Simulation summary

When ZnGe2SnO5 [P3m1] is calculated with r2SCAN+rVV10, the V/N is 15 Å^3/atom.
We ran PET-OMat-S (machine-learned potential) on rhombohedral CdPbS$_2$ [R3m, rhombohedral] (external pressure of 2 GPa) and found that its V/N is 29 Å^3/atom.
We ran r2SCAN+rVV10 on PtNi3Al4 [Pm] and found that its V/N is 13 Å^3/atom.
We ran MACE-MPA-0 (machine-learned potential) on monoclinic Au$_2$CuInSn$_4$ [P2/m, monoclinic] (uniaxial strain ε = +2.25% along [100]) and found that its V/N is 25 Å^3/atom.
We ran PBE on TiSi2O6 [C222] and found that its V/N is 16 Å^3/atom.
We ran LDA on A15 SiV$_3$ (external pressure of 12 GPa) and found that its V/N is 12 Å^3/atom. In the lab, SiV3 (Pm-3n) at ambient pressure shows a volume of 13.15 Å³/atom (diffraction).
When 27R-CSi (uniaxial strain ε = +3% along [0001]) is calculated with MEAM (force field), the V/N is 11 Å^3/atom. In experiments on unstrained CSi (27-layer polytype, R3m), the volume is 10.34 Å³/atom (diffraction).
When hexagonal MoTe$_4$W [P$\bar{6}$m2, hexagonal] (uniaxial strain ε = +1.6% along [1$\bar{1}$00]) is calculated with rVV10, the V/N is 27 Å^3/atom.
We ran LDA on Fe2CoNi [P4/mmm] and found that its V/N is 11 Å^3/atom.
When trigonal Ge$_2$O$_5$Sb$_2$ [P$\bar{3}$m1, trigonal] is calculated with rev-vdW-DF2, the V/N is 15 Å^3/atom.
We ran SevenNet-0 (machine-learned potential) on rhombohedral AlInO$_6$Sc$_2$ [R3, rhombohedral] ((0001) biaxial strain, ε = +1%) and found that its V/N is 11 Å^3/atom.
When tetragonal MgO$_2$Zn [P4/mmm, tetragonal] is calculated with revPBE+D3(BJ), the V/N is 10 Å^3/atom.
We ran LDA on MnTe [P63/mmc] (+3.6% biaxial strain in the (0001) plane) and found that its V/N is 22 Å^3/atom. When unstrained MnTe (Fm-3m) is measured, the volume is 26.73 Å³/atom (diffraction).
When hcp Cu [P63/mmc] is calculated with PBEsol, the V/N is 11 Å^3/atom. As measured, Cu (Fm-3m) has a volume of 11.79 Å³/atom (293 K, diffraction).
We ran PET-OMat-S (machine-learned potential) on hexagonal HfZr [P$\bar{6}$m2, hexagonal] (external pressure of 3 GPa) and found that its V/N is 22 Å^3/atom.
When monoclinic Al$_2$AuBi$_2$ [C2/c, monoclinic] (uniaxial strain ε = +0.5% along [001]) is calculated with MACE-MPA-0 (machine-learned potential), the V/N is 25 Å^3/atom.
When Nb2W2Mo3 [R3m] (at 20 GPa) is calculated with PBEsol, the V/N is 15 Å^3/atom.
We ran PBEsol on orthorhombic AlO$_4$V$_2$ [Imma, orthorhombic] and found that its V/N is 10 Å^3/atom. Experiment gives AlO4V2 (Fd-3m) a volume of 9.82 Å³/atom (diffraction).
When hexagonal CNTa$_2$ [P$\bar{6}$m2, hexagonal] is calculated with MACE-MPA-0 (machine-learned potential), the V/N is 11 Å^3/atom.
We ran SevenNet-l3i5 (machine-learned potential) on rock-salt LaP [Fm-3m] and found that its V/N is 28 Å^3/atom. In the lab, it shows a volume of 27.34 Å³/atom (diffraction).
We ran PET-OMat-S+D3(BJ) (machine-learned potential) on Pb3HgS3Se [Pm] and found that its V/N is 31 Å^3/atom.
We ran r²SCAN on cubic CoTa [Pm$\bar{3}$m, cubic] (remark: not the ground state) and found that its V/N is 14 Å^3/atom.
When Cu3V2Sb4 [P63/mmc] (-1.5% uniaxial strain along [1-100]) is calculated with PBEsol, the V/N is 18 Å^3/atom.
When tetragonal Ba$_3$In$_2$O$_6$ [I4/mmm, tetragonal] is calculated with MACE-MPA-0 (machine-learned potential), the V/N is 18 Å^3/atom. Experimentally, Ba3In2O6 (I4/mmm) has a volume of 17.33 Å³/atom (diffraction).